1. rutile GeO₂(100) slab, film thickness 4.4 Å: PBE calculated band gap 2.65 eV [measured: bulk GeO2 (rutile, P42/mnm): band gap = 4.68 eV (10 K, optical absorption)]
2. α-Sn(001) slab, 14.9 Å thick hydrogen-passivated film: PBE (remark: doubtful: the gap is so narrow that the bands may be crossed or inverted) calculated band gap 0.06 eV [measured: bulk Sn (α, Fd-3m): band gap = 0.0 eV (0 K)]
3. Cs₆KRbBr₄I₄ (C2/m): HSE06@PBE calculated band gap 4.83 eV
4. orthorhombic GeS, 2D form, 3 layers thick: rVV10 calculated band gap 1.51 eV [measured: GeS (Pnma): band gap = 1.6 eV (nanostructure, 60 layers, absorption edge)]
5. KCaCO₃F(112̄0) slab (P6̄m2), film thickness 10.3 Å: vdW-DF-cx calculated band gap 4.38 eV
6. LiAgCl₂ (R3̄m): PBE calculated band gap 2.59 eV
7. ordered AlP₀.₅As₀.₅(112̄0) slab (R3m), film thickness 9.9 Å: RPBE calculated band gap 0.88 eV
8. ordered Hf₀.₅Zr₀.₅Se₂ (C2/m), 2D form, 1L: PBE0@PBE calculated band gap 1.83 eV
9. Mg2SO (I-42d): HSE06@PBE calculated band gap 2.30 eV
10. beta-Si₃N₄(0001) slab (P6₃/m), film thickness 4.4 Å: HSE06@PBE calculated band gap 2.67 eV [measured: bulk Si3N4 (amorphous): band gap = 5.0 eV (298 K)]
11. WSeTe (P-3m1), sheet, 3 layers: LDA calculated band gap 0.30 eV
12. pyrite-type PdSb₂(001) slab, film thickness 12.9 Å: AM05 calculated band gap 0.00 eV [measured: bulk PdSb2 (Pa-3): band gap = 0 eV (a metal, no gap)]
13. SnGe₂S₃Se₃ (P31m), 2D form, 2 layers thick: r2SCAN+rVV10 calculated band gap 0.49 eV
14. zinc-blende InP (F-43m): LDA calculated band gap 0.44 eV [measured: band gap = 1.34 eV (zincblende, 300 K, direct)]
15. MgCdGe₂As₄ (I4̄): LDA (VWN) (remark: doubtful: the gap is so narrow that the bands may be crossed or inverted) calculated band gap 0.12 eV
16. wurtzite MgSe (P6₃mc): HSE06@PBE calculated band gap 3.56 eV [measured: MgSe (zinc blende, F-43m): band gap = 4.05 eV (300 K)]
17. α-quartz SiO₂: HSE06@PBE calculated band gap 7.67 eV [measured: band gap = 9.0 eV (quartz, approximate)]
18. zincblende AlSb(110) slab, film thickness 13.1 Å: HSE06@PBE calculated band gap 1.16 eV [measured: bulk AlSb (F-43m): band gap = 1.63 eV (300 K)]
19. zinc-blende ZnS (F-43m): PBEsol calculated band gap 2.09 eV [measured: band gap = 3.6 eV (sphalerite)]
20. CuPt-ordered GaP₀.₅As₀.₅(112̄0) slab, film thickness 5.9 Å: PBE calculated band gap 0.28 eV [measured: bulk GaP0.5As0.5 (alloy, F-43m): band gap = 2.0 eV (300 K)]
21. SrCa2F6 (I4/mmm): HSE06@PBE calculated band gap 9.25 eV
22. FeB-type TiSi(100) slab (Pnma), film thickness 12.8 Å: LDA calculated band gap 0.00 eV [measured: bulk TiSi (Pnma): band gap = 0 eV (metallic, no gap)]
23. Be₂Co₄GaGe(112̄0) slab (R3̄m), film thickness 5.8 Å: PBEsol calculated band gap 0.00 eV
24. Cd3Ga2GeO8 (Cm): LDA calculated band gap 0.53 eV
25. HfTiN (Cmmm), (010) surface, 15.0 Å film: PBE calculated band gap 0.00 eV
26. ZrHfTi₂O₈ (P2): PBEsol calculated band gap 2.75 eV
27. InGa₂Se₂S (Cm): PBE+D3(BJ) calculated band gap 0.79 eV
28. IrGa3 (P42/mnm): revPBE calculated band gap 0.00 eV
29. ThHf₃Pd₁₂ (P3̄m1): PBEsol calculated band gap 0.00 eV
30. B6N3AsP2 (P31m): TPSS calculated band gap 0.28 eV
31. HfSnS₂Se₂ (Pm): HSE06 calculated band gap 0.19 eV
32. K₄HfZrF₁₂ (C2): PBEsol (remark: doubtful) calculated band gap 5.95 eV